Calculated properties

Task: estimate the WC result for cubic gallium monoxide (space group F-43m, cubic).
Answer: computed band gap 0.00 eV

Task: estimate the rev-vdW-DF2 result for monoclinic antimony nitride (space group C2/m, monoclinic).
Answer: theoretical density 3.611 g/cm3, average nearest-neighbour interatomic distance 1.993 Å, unit-cell edge length a 7.094 Å, unit cell dimension b 4.109 Å, conventional unit-cell parameter β 106.5 degrees and average distance from the Sb site to its 3 nearest neighbors 2.881 Å

Task: estimate the r2SCAN+rVV10 result for rhombohedral NbV2S6 (space group R-3, rhombohedral) (remark: doubtful).
Answer: lowest ω_opt(Γ) (< 0 if imaginary) -248.0 cm-1

Q: What does PBEsol give for Ca10CuAg (space group I4/mmm)?
A: The DOS within ~0.4 eV of E_F is 1.040 states/eV per atom.

Q: What does r2SCAN+SOC give for NbV5 (space group P-3m1)?
A: The atomic volume is 14.1 Å³/atom.

Task: estimate the r2SCAN+D3(BJ) result for orthorhombic ordered Ta0.5Nb0.5SbO5 (space group Amm2, orthorhombic).
Answer: computed band gap 3.87 eV

Q: What does HSE06+D3(BJ) give for triclinic PdPtSn2S8 (space group P-1, triclinic) (biaxial ε_∥ = +2.4%, (100) plane) (remark: without LO-TO splitting)?
A: The top zone-centre optical mode is 353 cm-1.

Q: What does B1WC give for monoclinic LaGaSe2 (space group P2_1, monoclinic) (biaxial ε_∥ = +1%, (001) plane)?
A: The computed smallest direct gap is 1.479 eV.

Task: estimate the PET-MAD-S 1.6 (machine-learned potential) result for CuGa3Bi2Te2 (space group P-4m2).
Answer: atomic volume 29.8 Å³/atom

Q: What does PBEsol+D3(BJ)+SOC give for orthorhombic LiAgS (space group Cmme, orthorhombic)?
A: The computed smallest direct gap is 2.232 eV.

Q: What does MN12-SX give for hexagonal beryllium (space group P6_3/mmc, hexagonal) (+1.8% [0001]/[11-20] shear strain)?
A: The DOS within ~0.2 eV of E_F is 0.054 states/eV per atom.

Q: What does PBEsol+SOC give for monoclinic CsSnH (space group P2_1/m, monoclinic)?
A: The B_0 is 12 GPa.

Q: What does HSE06 give for beta-bismuth arsenate?
A: The computed smallest direct gap is 4.568 eV.

Task: estimate the SevenNet-l3i5 (machine-learned potential) result for MgZn4Se2Te3 (space group R3m) (+2% uniaxial strain along [1-100], other dimensions held).
Answer: lowest ω_opt(Γ) (< 0 if imaginary) 29.70 cm-1

Task: estimate the PBEsol result for Mo2NiSi2 (space group P4/mbm).
Answer: lowest ω_opt(Γ) (< 0 if imaginary) 133.5 cm-1

Q: What does r²SCAN give for orthorhombic Ga3AlBSb5 (space group Imm2, orthorhombic)?
A: The lowest ω_opt(Γ) (< 0 if imaginary) is 46.69 cm-1, the average κ_L at 300 K is 19.53 W m⁻¹ K⁻¹ and the isotopically pure lattice thermal conductivity κ_pure at 300 K, averaged over x, y and z is 20.04 W m⁻¹ K⁻¹.

Task: estimate the r²SCAN result for V5WN6 (space group P-62m) (remark: doubtful: the cell and its end members may not have kept one structure).
Answer: mixing energy relative to WN and VN in the P-6m2 structure -68.09 meV/atom

Task: estimate the HSE06 result for SrLa2YRu (space group P4/mmm) (remark: doubtful: it includes the strain energy of another functional's geometry).
Answer: ΔH_f -0.19 eV/atom

Q: What does r2SCANh give for tetragonal ordered Sc0.2Al0.8N (space group I-4m2, tetragonal) (-0.75% axial strain in the [100] direction)?
A: The computed band gap is 3.77 eV.
When Sc0.2Al0.8N (wurtzite, P63mc) is measured, the band gap is 5.4 eV (film, optical absorption).

Q: What does PBEsol give for monoclinic ordered RbK0.5Na0.5PtC2 (space group Cm, monoclinic) (remark: doubtful)?
A: The static dielectric constant is 15.2.

Q: What does r2SCAN+D3(BJ) give for RbCaCO3F (space group P-6m2)?
A: The ΔH_f is -2.65 eV/atom.

Task: estimate the LDA result for gamma-Ca2SiO4 (space group Pnma).
Answer: ΔH_f -3.51 eV/atom
As measured, it has a formation enthalpy of -539 kcal/mol (γ, single crystal, 298 K).

Task: estimate the PBEsol result for monoclinic SnPbGe3Si3 (space group Pm, monoclinic) (biaxial ε_∥ = -0.8%, (001) plane).
Answer: lowest ω_opt(Γ) (< 0 if imaginary) 33.97 cm-1

Task: estimate the HISS result for zincblende gallium antimonide.
Answer: computed smallest direct gap 1.071 eV
When it is measured, the band gap is 0.67 eV (298 K).